Within r²SCAN+U, CuRuO3F in P-1, No. 2 is found to have an electrons per atom (filled shells, F 2p) of 5.6 and a band centre from the valence band top (filled shells, F 2p) of -4.49 eV. Within r²SCAN+rVV10, C18H16Cl2N4Pd in P-1 is found to have a volume of 10.2 Å³ per atom. As measured, it has a volume of 10.83 Å³/atom (293 K, diffraction).